Computed values

r²SCAN run on Ta-Cu-Ga compound TaCuGa2 in P4/mmm, tetragonal finished: volume = 14.6 Å³/atom
GGA-PBEsol run on Sc-Tc-Ga compound Sc2Tc3Ga in P6_3/mmc, hexagonal finished: volume = 16.4 Å³/atom
r²SCAN+rVV10 run on CuNbMo2Se6 in P63/mcm finished: volume = 19.3 Å³/atom
r²SCAN run on Sc2CoIn8 in P4/mmm finished: volume = 21.5 Å³/atom
r²SCAN run on Mo2RuB2 in P4/mbm finished: volume = 11.1 Å³/atom
r²SCAN run on Cu2Se in P21/c finished: volume = 17.2 Å³/atom [experiment: Cu2Se (F-43m): volume 16.60 Å³/atom (diffraction)]
r²SCAN+rVV10 run on Cu9Mg2GaSn4Te16 in P-42m, tetragonal finished: volume = 28.8 Å³/atom
r²SCAN run on Sc6Hf4C8Bi in P21/m finished: volume = 15.3 Å³/atom
revTPSS run on Hf-Os-Au-Hg compound Hf3Os2AuHg in Cmmm, orthorhombic finished: volume = 17.9 Å³/atom
r²SCAN+rVV10 run on HgZn3O4 in C2 finished: volume = 12.9 Å³/atom
r²SCAN run on Ti4Pd20AgAu11In4 in P-1, triclinic finished: volume = 16.1 Å³/atom
r²SCAN run on barium protactinium tantalum oxide (BaPaTaO6) in Pna2_1, orthorhombic finished: volume = 15.6 Å³/atom